Computed values

HSE06 predicts that v_Cu^{×} (next to 2 Au and 6 Sn) in Au2Cu3InSn6 in P-3m1, No. 164 (36 atoms/cell) has a near-Fermi-level density of states (DOS, window half-width ≈ 0.4 eV) of 0.340 states/eV per atom. HSE06 predicts that UIr2Si2 in I4/mmm, No. 139 has a near-Fermi-level density of states (DOS, window half-width ≈ 0.4 eV) of 0.236 states/eV per atom and a maximum site-projected spin moment of 2.269 Bohr magnetons. As measured, UIr2Si2 (P4/nmm) has an ordered moment of 0.1 μB (for U, neutron diffraction).